First-principles data

According to rev-vdW-DF2, rhombohedral stannic selenide (R-3m) (cell parameters taken from PtSe2) has a density of states within about 0.2 eV of the Fermi level of 0.173 states/eV per atom.
According to GGA-PBEsol, monoclinic dicobalt diphosphate (P21/c) (remark: doubtful: the gap is so narrow that the bands may be inverted) has a hole mass (harmonic mean over directions) of 8.405 m_e.
According to HSE, Heusler MnCo2Si (Fm-3m) (+2% biaxial strain in the (111) plane, other dimensions held) has a net magnetic moment of 1.3 μB/atom. In experiments on unstrained MnCo2Si (Fm-3m), the saturation moment per atom is 1.27 μB (ground state).
According to r²SCAN, Zn7Cu (Fmmm) (-3% biaxial strain in the (010) plane) has a mean in-plane stress, positive in tension of -5.132 GPa.
According to GGA-PBEsol, ScGe2 (Cmcm) (+3.38% shear strain between [100] and [001]) has a density of states within about 0.2 eV of the Fermi level of 0.383 states/eV per atom, an energy relative to the unstrained cell of 6.138 meV/atom and a shear stress of 3.235 GPa.
At the SevenNet-l3i5 (machine-learned potential) level, Na2UF6 (Immm) shows a volume of 15 Å³/atom. In the lab, Na2UF6 (P3) shows a volume of 13.01 Å³/atom (diffraction).
At the SCAN level, tetragonal AlInP2 (P-4m2) (under 2 GPa pressure) shows a mean electron effective mass of 0.35 m_e.
At the HSE level, hexagonal Cr3La2Si (P63/mmc) (cell parameters taken from U2Cr3Si) shows a theoretical band gap of 0.0 eV.